{"formula": "CdZn3Se2Te2", "sg": "Pm, #6", "case": "In incorporated on the Zn sublattice (site 3 of 3), substituted fraction x = 1/12", "xc": "DFT-PBE", "theoretical widest gap near the Fermi level [eV]": 0.621, "theoretical gap between filled and empty levels [eV]": 0.000}
{"formula": "MgCdZnO3", "sg": "C2/m, #12", "xc": "DFT-PBEsol", "volume [Å³/atom]": 10.8}
{"formula": "TiMoRe2", "sg": "Fm-3m", "case": "(110) surface, 8.8 Å film", "xc": "DFT-PBEsol", "density of states within about 0.2 eV of the Fermi level [states/eV per atom]": 0.857}
{"formula": "InGaAsBi", "sg": "Pmm2", "case": "neutral In-on-Bi antisite, under +2.4% of biaxial strain in the (100) plane ({100} on the underlying tetragonal axes), 32-atom cell", "xc": "RPBE+D3", "density of states within about 0.4 eV of the Fermi level [states/eV per atom]": 0.198}
{"formula": "In4Ga2P3As3", "sg": "Cm, #8", "xc": "DFT (r2SCAN)", "lattice constant a [Å]": 21.53, "lattice constant b [Å]": 4.141, "lattice constant c [Å]": 7.185, "density [g/cm³]": 5.038, "mean distance to the nearest neighbour [Å]": 2.483, "β of the conventional cell [°]": 109.5}
{"formula": "MoGeSi", "sg": "I4mm, #107", "case": "(1 0 0) surface, 4.9 Å thick film", "xc": "DFT-PBEsol", "work function [eV]": 4.80}
{"formula": "CsRbIn2Te4", "sg": "C2, #5", "case": "As incorporated on the Te sublattice (site 2 of 2), substituted fraction x = 1/16", "xc": "r2SCAN+D3(BJ)-ATM", "net spin moment of the cell [μB]": 1, "largest spin moment on one atom [μB]": 0.386}
{"formula": "CaSn3Se2S2", "sg": "P4/mmm", "xc": "DFT (LDA)", "theoretical band gap [eV]": 0.00}
{"formula": "Ga2AlNP2", "sg": "Imm2", "xc": "PET-OMat-S (machine-learned potential)", "shear modulus (Hill average) [GPa]": 60.55, "Young's modulus (Hill average) [GPa]": 150.4, "Poisson's ratio (Hill average)": 0.242, "Vickers hardness (empirical estimate) [GPa]": 9.144, "longitudinal speed of sound in a polycrystal [km/s]": 6.738, "transverse speed of sound in a polycrystal [km/s]": 3.931}
{"formula": "TiSi2", "sg": "P2_1/m, #11", "observed": "TiSi2 (Fddd): volume 14.14 Å³/atom (diffraction)", "xc": "DFT (r2SCAN)", "volume [Å³/atom]": 14.2}
{"formula": "InGaS2", "sg": "R3m, #160", "case": "atomically thin sheet, 1 ML", "xc": "r2SCAN+D3(BJ)", "theoretical band gap [eV]": 2.34}
{"formula": "2H-CuAlO2", "sg": "P6_3/mmc, #194", "case": "neutral Al-on-Cu antisite defect, -2.4% biaxial strain in the (0001) plane, 32-atom supercell", "xc": "DFT-PBE", "theoretical widest gap near the Fermi level [eV]": 0.640, "theoretical gap between filled and empty levels [eV]": 0.000}
{"formula": "RuAg2", "sg": "Fm-3m, #225", "xc": "DFT-PBE", "volume [Å³/atom]": 20.1}
{"formula": "CoCu3", "sg": "C2/c, #15", "xc": "MEAM (force field)", "bulk modulus [GPa]": 158}
{"formula": "FePtGa2", "sg": "P4/mmm", "xc": "SevenNet-0 (machine-learned potential)", "bulk modulus [GPa]": 113}
{"formula": "rhombohedral Sb", "observed": "volume 30.14 Å³/atom (diffraction)", "xc": "PET-OMAD-S (machine-learned potential)", "volume [Å³/atom]": 29.8}
{"formula": "GaAlNP", "sg": "Pm, #6", "xc": "DFT (LDA)", "density of states within about 0.4 eV of the Fermi level [states/eV per atom]": 0.071}
{"formula": "ZrWC", "sg": "P3m1, #156", "case": "(11-20) surface, 7.8 Å thick film", "xc": "DFT (LDA)", "remark": "doubtful: it includes the strain energy of another functional's geometry", "surface energy [J/m2]": 3.00}
{"formula": "Mn3Co3AsSb2", "sg": "P-62m", "xc": "MACE-MPA-0 (machine-learned potential)", "formation energy [eV/atom]": -0.08}
{"formula": "beta-H2NiO2", "case": "atomically thin sheet, number of layers: 3", "xc": "DFT (LDA)", "net magnetic moment [μB/atom]": 0.40}
{"formula": "AuGa2", "case": "(111)-oriented film, thickness of about 14 Å, with substitution of the outermost Ga by Sn", "xc": "DFT-PBEsol", "density of states within about 0.2 eV of the Fermi level [states/eV per atom]": 0.332}
{"formula": "Sc2InN3", "sg": "Immm, #71", "case": "Ti incorporated on the Sc sublattice, substituted fraction x = 1/10", "xc": "DFT-PBEsol", "lattice constant a [Å]": 3.203, "lattice constant b [Å]": 4.516, "lattice constant c [Å]": 9.576, "mean distance from the doped site to its 6 nearest neighbours [Å]": 2.165, "change in volume per atom [%]": -1.065}
{"formula": "wurtzite AlN", "sg": "P63mc", "case": "(10-10) surface, 16.3 Å film", "observed": "bulk AlN (P63mc): band gap 6.02 eV (298 K, direct)", "xc": "HSE06@PBE", "theoretical band gap [eV]": 3.98}
{"formula": "TaWO4", "sg": "Cmmm, #65", "case": "(1 0 0) surface, 3.5 Å thick film", "xc": "DFT-PBE", "work function [eV]": 5.93}